{"formula": "rhombohedral ordered Ga0.6Al0.4As0.4Sb0.6", "sg": "R3m, no. 160", "xc": "LDA", "computed band gap Eg [eV]": 0.00}
{"formula": "tetragonal WHfTe8", "sg": "P422, no. 89", "xc": "PBE", "bulk modulus B0 [GPa]": 33}
{"formula": "Ni3Au2", "sg": "R-3m", "xc": "EAM (force field)", "cell volume per atom [A^3/atom]": 13.7}
{"formula": "orthorhombic ditantalum pentoxide (010)", "sg": "Pmmn, no. 59", "case": "19.5 Å thick", "xc": "r2SCAN", "electron affinity χ [eV]": 4.40, "experimental value": "Ta2O5 (phase not stated): electron affinity = 3.3 eV"}
{"formula": "tetragonal LaNO4 (110)", "sg": "I41/amd, no. 141", "case": "5.0 Å thick", "xc": "PBE0@PBE", "VBM depth below vacuum [eV]": 7.86}
{"formula": "CaF2-type nickel disilicide (110)", "case": "7.7 Å thick", "xc": "revPBE", "remark": "doubtful: it includes the strain energy of another functional's geometry", "surface formation energy [J m-2]": 1.05}
{"formula": "rhombohedral aluminum(III) oxide (11-20)", "sg": "R3m, no. 160", "case": "9.0 Å thick", "xc": "rigid-ion Morse (force field)", "surface formation energy [J m-2]": 2.47, "experimental value": "Al2O3 (phase not stated): mean surface energy = 0.905 J/m² (polycrystal)"}
{"formula": "trigonal Pb2K2Si2O7", "sg": "P-3, no. 147", "case": "P-on-O substitution (PO) (2-fold site), 1-in-14 replacement", "xc": "PBE", "remark": "doubtful: the moment doesn't fit the electron count, so bands are partly filled on this k-mesh", "computed widest band gap in the vicinity of the Fermi level [eV]": 1.441, "computed energy gap between occupied and unoccupied states [eV]": 0.000}
{"formula": "Zn2SSe", "sg": "Pmc21", "case": "(010) surface, 20.5 Å film", "xc": "SevenNet-0 (machine-learned potential)", "surface formation energy [J m-2]": 0.33}
{"formula": "orthorhombic AuPtLa2 (010)", "sg": "Amm2, no. 38", "case": "7.9 Å thick", "xc": "PBEsol", "density of states within about 0.2 eV of the Fermi energy [states/eV per atom]": 0.769}
{"formula": "cubic VTiBe4", "sg": "F-43m, no. 216", "xc": "PBE", "remark": "doubtful: it includes the strain energy of another functional's geometry", "heat of formation [eV per atom]": -0.20}
{"formula": "SnSi3CGe3", "sg": "Cm", "xc": "PBE", "computed energy gap between occupied and unoccupied states [eV]": 0.191}
{"formula": "orthorhombic Mo2W5 (100)", "sg": "Fmmm, no. 69", "case": "7.9 Å thick", "xc": "r2SCAN", "surface formation energy [J m-2]": 4.05}
{"formula": "Sn2S3Te", "sg": "R-3m", "case": "neutral S vacancy, 24-atom cell, from the pure elements", "xc": "SevenNet-l3i5 (machine-learned potential)", "defect formation energy [eV]": 0.48}
{"formula": "hexagonal Mo3TaS8", "sg": "P-6m2, no. 187", "xc": "GFN1-xTB (tight binding)", "remark": "doubtful: it relaxed to a cell whose proportions differ from the given one's by over 8%", "elastic modulus C33 [GPa]": 86.87, "elastic modulus C44 [GPa]": 6.47, "ν (Hill average)": 0.313}
{"formula": "orthorhombic Al2Ba3Si2 (010)", "sg": "Immm, no. 71", "case": "5.1 Å thick", "xc": "vdW-DF-cx", "density of states within about 0.2 eV of the Fermi energy [states/eV per atom]": 0.570}
{"formula": "monoclinic PtTiZr2Si4", "sg": "Pm, no. 6", "xc": "PET-OMat-S (machine-learned potential)", "bulk modulus B0 [GPa]": 112}
{"formula": "orthorhombic calcium diiodide", "sg": "Pnnm, no. 58", "xc": "PBEsol", "cell volume per atom [A^3/atom]": 39.9}
{"formula": "orthorhombic GaInAsN", "sg": "Pmc21, no. 26", "xc": "PET-MAD-S 1.6 (machine-learned potential)", "modulus of rigidity (Hill average) [GPa]": 38.65, "Hill-averaged Young's modulus [GPa]": 102.1, "highest Γ-point phonon frequency of the simulation cell [cm⁻¹]": 566.3, "formation energy referenced to the Pmc21 phases of InGaN2 and InGaAs2 [meV atom⁻¹]": 113.8}
{"formula": "HfZrCN", "sg": "P4/mmm", "xc": "PBEsol", "length of lattice vector a [Å]": 3.239, "c-axis length [Å]": 4.579}
{"formula": "monoclinic ZrO2", "sg": "P21/c", "case": "(010) surface, 5.2 Å film", "xc": "PBEsol", "computed band gap Eg [eV]": 2.23, "experimental value": "bulk ZrO2 (P21/c): band gap = 5.5 eV"}
{"formula": "PtS2", "case": "sheet", "xc": "HSE03", "computed band gap Eg [eV]": 2.44}
{"formula": "tetragonal thallium monoselenide (101)", "sg": "I4/mcm, no. 140", "case": "7.8 Å thick", "xc": "LDA", "computed Eg^dir [eV]": 0.713, "experimental value": "bulk TlSe (I4/mcm): smallest direct gap = 1.05 eV (along c, polarised optical measurement)"}
{"formula": "CuSnO2", "sg": "P4mm", "case": "sheet, 3 layers", "xc": "rev-vdW-DF2", "remark": "doubtful", "density of states within about 0.2 eV of the Fermi energy [states/eV per atom]": 0.299}